Simulation summary

Q: What does DFT-PBEsol give for the (10-10) hexagonal barium iridate surface [P63mc, No. 186] (4.9 Å thin film)?
A: The near-Fermi-level density of states (DOS, window half-width ≈ 0.2 eV) is 0.357 states/eV per atom.

Q: What does DFT-HSE06 give for the (001) monoclinic CaAuGa surface [C2/m, No. 12] (10.7 Å thin film)?
A: The near-Fermi-level density of states (DOS, window half-width ≈ 0.2 eV) is 0.320 states/eV per atom.

Q: What does DFT-PBEsol give for the (010) surface of Nb5Mo [Cmmm] (6.8 Å film)?
A: The near-Fermi-level density of states (DOS, window half-width ≈ 0.2 eV) is 1.164 states/eV per atom.

Q: What does DFT-r2SCAN give for orthorhombic CrGa2Sb2 [Ibam, No. 72]?
A: The near-Fermi-level density of states (DOS, window half-width ≈ 0.2 eV) is 0.185 states/eV per atom, the spin polarisation of the electronic states near the Fermi level is -20.93 % and the maximum local spin moment is 2.373 Bohr magnetons.
In experiments on CrGa2Sb2 (orthorhombic Iba2), the ordered moment is 1.5 μB (ceramic, for Cr, SQUID magnetometry).